{"compound": "Zn₂In₄Ca", "space_group": "I4/mmm, #139", "method": "HSE06", "cell volume per atom [Å^3/atom]": 23.9}
{"compound": "MoBa₃O₆", "space_group": "C2/m, #12", "system": "+0.75% biaxial strain parallel to (001)", "method": "HSE06", "cell volume per atom [Å^3/atom]": 16.8}
{"compound": "TaRuZnNi", "space_group": "Pmmm", "method": "r2SCAN", "cell volume per atom [Å^3/atom]": 13.7}
{"compound": "CdHg3Zn2Se6", "space_group": "P3m1", "method": "r2SCAN", "cell volume per atom [Å^3/atom]": 27.1}
{"compound": "ZrHgAg₂STe₃", "space_group": "Cm, #8", "method": "r2SCAN", "cell volume per atom [Å^3/atom]": 31.4}
{"compound": "Pt₂TiS₂Se₄", "space_group": "P3m1, #156", "method": "HSE06+D3(BJ)", "cell volume per atom [Å^3/atom]": 19.2}
{"compound": "wurtzite AlN", "space_group": "P6₃mc, #186", "method": "MEAM (force field)", "cell volume per atom [Å^3/atom]": 10.4, "measured": "volume 10.43 Å³/atom (diffraction)"}
{"compound": "2H-WTe2", "space_group": "P63/mmc", "method": "BEEF-vdW", "cell volume per atom [Å^3/atom]": 27.0}